Simulation summary

Q: What does HSE give for the (101̄1) surface of rhombohedral LiSnAs [R3̄m] (7.2 Å thin film)?
A: The calculated VBM–CBM gap is 0.78 eV.

Q: What does HSE give for the (112̄0) surface of hexagonal KZnP [P6₃/mmc] (4.0 Å thin film)?
A: The calculated VBM–CBM gap is 1.91 eV.

Q: What does r²SCAN give for the (010) surface of orthorhombic Mg₂Au₃Cu [Cmmm] (20.2 Å thin film)?
A: The calculated VBM–CBM gap is 0.00 eV.

Q: What does GGA-PBEsol give for the (100) surface of orthorhombic CsAlCl₄ [Pnma] (5.8 Å thin film)?
A: The calculated VBM–CBM gap is 5.59 eV.

Task: estimate the HISS result for the (112̄0) surface of rhombohedral Cs₃Rb₂CuSb₂ [R3̄m] (12.5 Å thin film).
Answer: calculated VBM–CBM gap 0.87 eV

Task: estimate the HSE result for the (110) surface of Au2AgAl [P4/mmm] (6.6 Å film).
Answer: calculated VBM–CBM gap 0.00 eV

Task: estimate the vdW-DF-C09 result for the (110) surface of tetragonal Pd₄Au₄Bi [I4/mmm] (12.3 Å thin film).
Answer: calculated VBM–CBM gap 0.00 eV

Q: What does HSE12s give for the (001) surface of AuCu3Al2 [I41/amd] (17.2 Å film)?
A: The calculated VBM–CBM gap is 0.00 eV.

Q: What does HISS give for a (10-11) film of SiO2 (about 14 Å thick, with S for the outermost O)?
A: The calculated VBM–CBM gap is 2.89 eV.

Q: What does HSE give for the (11-20) surface of ZrAgAl [P63/mmc] (9.1 Å film)?
A: The calculated VBM–CBM gap is 0.00 eV.

Q: What does HSE12 give for a sheet of Sb2SeTe2 [P2/m] (3 layers)?
A: The calculated VBM–CBM gap is 0.75 eV.
Experiment gives bulk Sb2SeTe2 (R-3m) a band gap of 0.34 eV (296 K, optical transmission).

Q: What does GGA-PBEsol give for the (100) surface of tetragonal SrAu₂Zn₂ [P4/nmm] (9.0 Å thin film)?
A: The calculated VBM–CBM gap is 0.00 eV.

Task: estimate the HSE06+D3(BJ) result for an atomically thin sheet of monoclinic TaPt₂S₃Se₃ [Cm] (2L).
Answer: calculated VBM–CBM gap 0.00 eV

Q: What does HSE give for the (110) surface of tetragonal Ta₃Cr [P4/mmm] (8.9 Å thin film)?
A: The calculated VBM–CBM gap is 0.00 eV.

Task: estimate the HSE result for the (100) surface of monoclinic IrBiSe [P2₁/c] (12.7 Å thin film).
Answer: calculated VBM–CBM gap 0.38 eV

Q: What does HSE12s give for the (001) surface of CuTa2O6 [P-1] (17.8 Å film) (remark: not the ground state)?
A: The calculated VBM–CBM gap is 4.98 eV.
When bulk CuTa2O6 (phase not stated) is measured, the band gap is 2.4 eV (approximate).